DFT results

When Cr2Ru (#227) is calculated with GGA-PBEsol, the density of states within about 0.2 eV of the Fermi level is 0.766 states/eV per atom.

When C40 TaSi2 (P6422) (+1.5% biaxial strain in the (0001) plane) is calculated with PBEsol+SOC, the density of states within about 0.2 eV of the Fermi level is 0.344 states/eV per atom.

We ran PET-OMat-S (machine-learned potential) on Fe3MnN4 (#215) (remark: without LO-TO splitting) and found that its highest zone-center phonon frequency is 588 cm⁻¹.

We ran r2SCAN meta-GGA on CuFeO3SeSr2 (#129) and found that its density of states within about 0.4 eV of the Fermi level is 0.155 states/eV per atom, its spin polarisation near the Fermi level is -32.00 % and its largest spin moment on one atom is 3.973 μB. When CuFeO3SeSr2 (P4/nmm) is measured, the ordered moment is 4.07 μB (for Fe, 1.5 K, neutron powder diffraction).